formula, symmetry, case, theory, remark, result, experiment
IrCo4Al7, "Pmmm, orthorhombic", -, PET-OMat-S (machine-learned potential), -, V/N 14.9 Å³ per atom, -
Ca4CBr4, "I4/mmm, tetragonal", -, PET-MAD-S 1.6+D3(BJ) (machine-learned potential), without LO-TO splitting, highest Γ-point phonon frequency 372 cm⁻¹, -
SnCdSSe, -, 2D sheet, DFT-PBE, doubtful: it relaxed to a cell whose proportions differ from the given one's by over 8%, VBM depth below vacuum 4.76 eV, -
WSi2, Fm-3m, -, DFT-PBEsol, -, V/N 16.6 Å³ per atom, WSi2 (I4/mmm): volume = 13.48 Å³/atom (diffraction)
S, P3221, -, PBE0, -, calculated band gap Eg 3.76 eV, S (Fddd): band gap = 2.6 eV (300 K)
MgY, "P-6m2, hexagonal", -, DFT (r2SCAN), -, calculated band gap Eg 0.00 eV, -
Ca2LaTaO6, "Pmm2, orthorhombic", -, hybrid DFT (HSE06), -, calculated minimum direct band gap 4.020 eV, -
Na2Cu2TeO6, C2/m, -, DFT (r2SCAN), -, magnetization M 0.00 Bohr magnetons per atom, -
SrNaInHg, P4/nmm, -, rev-vdW-DF2, -, average DOS within approximately ±0.2 eV of the Fermi level 0.620 states/eV per atom, -
zinc-blende boron monophosphide, -, -, PBE0, -, calculated minimum direct band gap 5.147 eV, "BP (F-43m): smallest direct gap = 4.25 eV (film, photo- and electroreflectance)"
CdZnTe2, P3m1, -, SevenNet-l3i5 (machine-learned potential), -, lowest q = 0 optical phonon frequency ν_opt (minus sign if imaginary) 32.65 cm⁻¹, -
sodium monoxide, "Pn-3m, cubic", -, PET-OMat-S (machine-learned potential), -, bulk modulus 26 GPa, Na2O (Fm-3m): bulk modulus = 55.6 GPa (synchrotron powder X-ray diffraction in a diamond anvil cell)
RbLi2Sb, "Fm-3m, cubic", -, DFT-PBEsol, -, bulk modulus 26 GPa, -
ordered RbSnCl1.5I1.5, "Pmmm, orthorhombic", at 2 GPa, DFT-PBE, -, V/N 38.6 Å³ per atom, -
α-NaAlO2, R-3m, "+1% uniaxial strain along [1-100], other dimensions held", DFT-PBE, -, static k value 9.1, -
cubic BaTiO3, Pm-3m, +1.5% biaxial strain in the (001) plane, optB86b-vdW, doubtful, directionally averaged hole effective mass (harmonic mean) 1.143 m0, -